At the PBEsol level, cubic Ru4Ti3Al (Im-3m) shows a density of electronic states g(E) within roughly 0.4 eV on either side of the Fermi level of 0.366 states/eV per atom and a mixing enthalpy with respect to Pm-3m RuAl and Pm-3m RuTi of -48.67 meV/atom.

According to PBEsol, tetragonal Zn3S2Se (I-4m2) has an electron band mass of 0.14 mₑ.

Measurements on SrS (NaCl structure, Fm-3m) at ambient pressure find a smallest direct gap of 4.83 eV (2 K, at X). At the GW (G0W0 from PBE) level, rock-salt SrS (Fm-3m) (at 1 GPa) shows a calculated smallest direct gap of 4.513 eV.

Experiment gives K2SiF6 (Fm-3m) a = 8.184 Å (hieratite, X-ray powder diffraction) and a density of 2.665 g/cm³ (cubic, 290 K). At the r2SCAN level, cubic K2SiF6 shows a length of lattice vector a of 8.017 Å, a mass per unit volume of 2.840 g cm⁻³ and a mean nearest-neighbor separation of 1.956 Å.

According to PBE, B1 ScAs has a density of electronic states g(E) within roughly 0.2 eV on either side of the Fermi level of 0.136 states/eV per atom, a modulus of rigidity (Hill average) of 54.47 GPa, a polycrystalline Young's modulus (Hill) of 135.0 GPa, a C11 of 193.7 GPa, a C12 of 32.38 GPa and a C44 of 41.69 GPa.

As measured, unstrained AuSn (P63/mmc) has a volume of 22.35 Å³/atom (diffraction). According to PBEsol, δ-AuSn (under biaxial strain of +2% in the (11-20) plane) has an atomic volume of 22.8 Å³ per atom.

According to PBEsol, Zr2VCN2 (P-3m1) (remark: doubtful) has an atomic volume of 11.0 Å³ per atom.

According to PBEsol, trigonal Sc2InN3 (P-3m1) has a total (electronic + ionic) dielectric constant of 44.8.

According to PBE, B19 MoPt has a density of electronic states g(E) within roughly 0.2 eV on either side of the Fermi level of 0.734 states/eV per atom and an average Fermi velocity of 3.692 10⁵ m/s.

Experimentally, LuCuS2 (Pnma) has a volume of 20.06 Å³/atom (diffraction). At the LDA level, LuCuS2 (P3m1) shows an atomic volume of 18.1 Å³ per atom.

At the PBEsol level, trigonal BeZnS2 (P3m1) (under biaxial strain of +3% in the (0001) plane) shows an incompressibility of 72 GPa.

At the r2SCAN level, CdAuSn (P63/mmc) shows an enthalpy of formation of 0.02 eV/atom.

In experiments on Al (Fm-3m) at ambient pressure, the plasma energy is 14.98 eV and the product of resistivity and mean free path is 7.6 10⁻¹⁶ Ω m² (single crystal, by Fuchs' model, residual resistivity against thickness). At the PBEsol level, Al (external pressure of 10 GPa) shows a density of electronic states g(E) within roughly 0.2 eV on either side of the Fermi level of 0.361 states/eV per atom, an average Fermi velocity of 14.62 10⁵ m/s, a ħω_p (directional average) of 12.34 eV and a direction-averaged ρλ of 5.152 10⁻¹⁶ Ω m².

At the PET-OMAD-S (machine-learned potential) level, tetragonal HfSiS (P4/nmm) shows an incompressibility of 136 GPa.

In the lab, BN (F-43m) shows a band gap of 6.4 eV (zincblende, 300 K). According to RPBE, cubic BN (F-43m) has a calculated band gap of 4.63 eV.

At the PET-OMat-S (machine-learned potential) level, trigonal ZrWSi (P3m1) shows a modulus of rigidity (Hill average) of 44.58 GPa, a polycrystalline Young's modulus (Hill) of 121.1 GPa, a C11 of 195.7 GPa, a C12 of 88.51 GPa, a C13 of 125.1 GPa and a C33 of 240.3 GPa.

According to r2SCAN, YRh2Si2 (I4/mmm) has a ρλ along the c-axis of 11.34 10⁻¹⁶ Ω m².

According to LDA, antifluorite Mg2Ge (Fm-3m) (external pressure of 1.5 GPa) has an atomic volume of 20.7 Å³ per atom.

According to PBEsol, tetragonal Cs2ClF (P4/mmm) has an atomic volume of 35.2 Å³ per atom.

According to PET-OMat-S (machine-learned potential), tetragonal BeCuS2 (P-4m2) has an atomic volume of 16.0 Å³ per atom.

In the lab, LiI (Fm-3m) shows a Poisson's ratio of 0.264 (single crystal, 300 K), a longitudinal speed of sound of 2.844 km/s (NaCl structure, polycrystal, derived from elastic constants and density, VRH average), a transverse speed of sound of 1.609 km/s (NaCl structure, polycrystal, derived from elastic constants and density, VRH average) and a Debye temperature of 200.5 K (calorimetric, low-temperature heat capacity). At the PBE level, cubic LiI (Fm-3m) shows a Poisson's ratio from the Hill-averaged bulk and shear moduli of 0.240, a longitudinal wave speed c_L in a polycrystal of 2.985 km s⁻¹, a transverse sound velocity v_t of the polycrystalline aggregate of 1.745 km s⁻¹ and an elastic Debye temperature θ_D of 191.4 K.

According to LAK, GaSb (under biaxial strain of +1.5% in the (110) plane) has a strain energy of 4.754 meV/atom and an average in-plane stress (σ_xx + σ_yy)/2 (tensile > 0) of 1.554 GPa.

Experiment gives unstrained ZnS (P63mc) an electron mass of 0.28 m_e (experimental value quoted from Madelung's 1992 compilation). At the PBE level, wurtzite ZnS (P6_3mc) (-2% axial strain in the [0001] direction) shows an electron band mass of 0.18 mₑ.

At the optB88-vdW level, Ti3RuOs2 (P-3m1) shows an atomic volume of 14.8 Å³ per atom.